First-principles data

When chalcopyrite copper gallium telluride (under uniaxial strain of +3% in the [110] direction) is calculated with PBEsol+D3(BJ), the mean atomic volume is 26.1 Å³/atom.
When Sc6Co4NiPd (I4/mmm) is calculated with PET-OMat-S (machine-learned potential), the E_f is -0.47 eV/atom.
We ran hybrid DFT (HSE06) on TiCoGe (P63/mmc) (on the lattice of MnCoGe) and found that its density of electronic states g(E) within roughly 0.2 eV on either side of the Fermi level is 0.249 states/eV per atom, its spin polarization near E_F is -4.72 % and its maximum local spin moment is 1.374 Bohr magnetons.
When Mo2CP (P63/mmc) is calculated with DFT (LDA), the calculated E_g is 0.00 eV.
We ran MEAM (force field) on Mn5Co (P-62m) and found that its lowest optical-branch frequency at the BZ center (negative for an imaginary mode) is 118.5 cm^-1.
When Zn3SnSe4 (I-42m) is calculated with DFT (r2SCAN), the direction-averaged hole mass m_h (harmonic mean) is 0.640 mₑ.
When wolframite-type scandium tantalate is calculated with DFT (r2SCAN), the lowest optical-branch frequency at the BZ center (negative for an imaginary mode) is 115.6 cm^-1, the average lattice thermal conductivity at 300 K is 9.431 W/(m·K) and the isotopically pure lattice thermal conductivity κ_pure at 300 K, averaged over x, y and z is 9.435 W/(m·K).
We ran DFT-PBEsol on Si3Sn (Pm-3m) and found that its E_f is 0.52 eV/atom.
When Zr2NbC2N (I4/mmm) is calculated with MACE-MPA-0 (machine-learned potential) (remark: without LO-TO splitting), the highest optical phonon frequency at Γ is 592 cm^-1.
When Cu2CdGeSTe3 (Cm) is calculated with DFT-PBEsol, the K_0 is 58 GPa.
We ran DFT (r2SCAN) on ScCoAl2 (P4/mmm) and found that its D_calc is 4.315 g cm⁻³, its mean nearest-neighbor separation is 2.704 angstrom, its mean bond length at the Sc site for 8-fold coordination is 2.764 angstrom and its mean bond length at the Co site for 8-fold coordination is 2.764 angstrom.
When tellurium (Te) (P3121) (under uniaxial strain of -0.5% in the [0001] direction) is calculated with DFT (r2SCAN), the calculated E_g is 0.59 eV. Experimentally, unstrained Te (hexagonal, P3121) has a band gap of 0.34 eV.
We ran MVS on Be2CuAlS4 (I-42m) and found that its average electron effective mass is 0.43 mₑ.
When Cs2SeF2BrCl3 (Fmm2) is calculated with r2SCAN+D3(BJ)-ATM, the mean atomic volume is 29.2 Å³/atom.
When TiV2SiC4 (P3m1) is calculated with hybrid DFT (HSE06) (remark: doubtful; without LO-TO splitting), the highest optical phonon frequency at Γ is 738 cm^-1.
When MoSi2-type Ti2Pd (under biaxial strain of -1.5% in the (110) plane) is calculated with hybrid DFT (HSE06), the mean atomic volume is 15.6 Å³/atom. Measurements on unstrained Ti2Pd (I4/mmm) find a volume of 16.00 Å³/atom (diffraction).
When NbRh2Al3 (P4/mmm) (+2% biaxial strain in the (001) plane, other dimensions held) is calculated with DFT (r2SCAN) (remark: without LO-TO splitting), the highest optical phonon frequency at Γ is 376 cm^-1.
When Li2CuBi (F-43m) is calculated with PET-OMat-S (machine-learned potential), the K_0 is 45 GPa.
We ran PBEsol+SOC on La2CrCoO6 (R-3) and found that its maximum local spin moment is 2.460 Bohr magnetons and its highest atom-resolved orbital moment m_L in absolute value is 0.025 Bohr magnetons.
When Eu3MgSe2Te2 (R3m) is calculated with DFT-PBEsol, the mean atomic volume is 28.0 Å³/atom.
We ran DFT-PBEsol on BeZn3S4 (R3m) (+2.4% uniaxial strain along [1-100]) and found that its lowest optical-branch frequency at the BZ center (negative for an imaginary mode) is 58.55 cm^-1, its direction-averaged optical dielectric constant is 5.895 and its n_avg (long-wavelength limit, mean over directions) is 2.428.
When Li6AsO5I (F-43m) is calculated with DFT (r2SCAN), the D_calc is 3.436 g cm⁻³, the mean nearest-neighbor separation is 1.955 angstrom and the unit-cell parameter a is 8.551 angstrom.
We ran hybrid DFT (HSE06) on Ti3Co2Ga3 (P-62m) and found that its K_0 is 157 GPa.
When PtIn2 (Fm-3m) is calculated with PET-OMAD-S (machine-learned potential), the mean atomic volume is 21.6 Å³/atom. As measured, PtIn2 (Fm-3m) has a volume of 21.37 Å³/atom (diffraction).